Calculated properties

Crystal & Space group & System & Theory & Remark & Calculated Eg [eV] & observed \\
\hline
VTiO4 & Pmc2_1 & - & r2SCAN+U & - & 1.23 & - \\
Co3AlS8 & R-3 & - & r2SCAN meta-GGA & - & 0.00 & - \\
fluorite-type lutetium dihydride & - & - & DFT (PBE) & - & 0.00 & band gap 0 eV (cubic fluorite, metallic, no gap) \\
Mg2HF3 & C2/m & - & HSE06 hybrid DFT & - & 6.07 & - \\
NaF·3H2O & Imm2 & - & r2SCAN+rVV10 & - & 5.96 & - \\
AlZnRhTi & F-43m & - & r2SCANh & - & 0.37 & - \\
Cr2NiS2Cl4 & C2/m & - & r2SCAN+rVV10 & - & 1.55 & - \\
SnInCuS4 & Imma & - & HSE06 hybrid DFT & - & 1.33 & SnInCuS4 (alloy, Fd-3m): band gap 1.58 eV (80 K, photoluminescence) \\
rubidium orthoborate (Rb3BO3) & R-3c & - & DFT (PBE) & - & 1.41 & - \\
V2CAs MAX phase & - & - & DFT (PBE) & - & 0.00 & band gap 0 eV (MAX phase, a metal, no gap) \\
Ti2KF6 & P4/nmm & - & r2SCAN meta-GGA & - & 0.24 & - \\
KB2F7 & P-421m & - & DFT (PBE) & - & 7.85 & - \\
OsAsTe & P2_1/c & start: r²SCAN & GW (G0W0 from r2SCAN) & - & 1.66 & - \\
HfBr2Cl & Amm2 & - & HSEsol & - & 0.81 & - \\
Na4SeS & P4/mmm & - & HSE06 hybrid DFT & - & 3.20 & - \\
CsGeIBr2 & P4bm & - & HSE06 hybrid DFT & - & 0.84 & - \\
barium gadolinium niobate double perovskite & I4/m & - & DFT (PBE) & - & 2.92 & - \\
potassium tetrafluoromanganate(III) (KMnF4) & R-3 & - & DFT (PBE) & - & 1.74 & - \\
ThBiY3Se5 & Cmmm & - & r2SCAN+rVV10 & - & 0.05 & - \\
WZrC2 & P6_3/mmc & - & r2SCAN meta-GGA & - & 0.00 & - \\
α-Cu2BaS2 & - & - & HSE06 hybrid DFT & - & 2.07 & band gap 2.3 eV (α) \\
Ca3FeS4O16 & Pmm2 & - & r2SCAN meta-GGA & - & 1.17 & - \\
strontium fluorosilicate (SrSiF6) & P4/mnc & - & DFT (PBE) & - & 7.06 & - \\
Er2BaO4 & Fd-3m & - & DFT (PBE) & 4f levels left out & 3.18 & - \\
Ir2InBiS6 & R3 & non-spin-polarized & r2SCAN meta-GGA & - & 0.85 & - \\
strontium nitride chloride (Sr2NCl) & R-3m & - & HSE06 hybrid DFT & - & 2.88 & - \\
B2CO & I-4m2 & - & r2SCAN meta-GGA & - & 0.29 & - \\
InZr2 & P6_3/mmc & - & r2SCAN meta-GGA & - & 0.00 & - \\
cadmium selenide (CdSe) & P4/nmm & - & HSEsol & - & 1.65 & CdSe (α, P63mc): band gap 1.74 eV (298 K) \\
PaRbS3 & C2/m & - & r2SCAN meta-GGA & - & 1.96 & - \\
TaCd2LuO6 & P2_1/c & - & HSE06 hybrid DFT & - & 4.06 & - \\
Ni9La2B6 & R-3m & - & DFT (PBE) & - & 0.00 & - \\